At the DFT (LDA) level, LuRhH6 in R-3m shows an elastic constant C13 of 57.93 GPa, an elastic constant C33 of 151.8 GPa, an elastic constant C44 of 42.72 GPa, a Poisson's ratio (Hill average) of 0.265, a longitudinal speed of sound in a polycrystal of 4.587 km/s and a transverse speed of sound in a polycrystal of 2.594 km/s. At the GFN1-xTB (tight binding) level, W2TiMoSe8 in Pmm2, No. 25 (remark: doubtful: it relaxed to a cell whose proportions differ from the given one's by over 8%) shows a volume of 19.0 Å³ per atom. According to DFT-PBEsol, magnesium metagermanate ilmenite (biaxial ε∥ = +3%, (10-10) plane) has a volume of 10.2 Å³ per atom. As measured, unstrained MgGeO3 (R-3) has a volume of 9.67 Å³/atom (diffraction). At the DFT-HSE06 level, Ti3Zn2CuGa6 in C2/m shows a formation energy of -0.42 eV per atom.